First-principles data

1. rock salt calcium selenide (space group Fm-3m): GGA-PBE electron effective mass m* 0.40 m_0
2. ordered InP0.5As0.5 (space group R-3m): MACE-MPA-0 (machine-learned potential) G_VRH 30.36 GPa, modulus of elasticity (Hill average) 79.64 GPa, elastic tensor component C11 110.0 GPa, elastic tensor component C12 48.73 GPa, elastic tensor component C13 54.09 GPa, elastic tensor component C33 100.3 GPa
3. Ca3Bi2 (space group P-3m1): PET-OMAD-S (machine-learned potential) lowest q = 0 optical phonon frequency ν_opt (minus sign if imaginary) 58.19 cm-1
4. InSb (indium antimonide), pressure: 2 GPa: GGA-PBEsol average volume per atom 33.2 Å3/atom [lab value: InSb (F-43m) at ambient pressure: volume = 34.12 Å³/atom (diffraction)]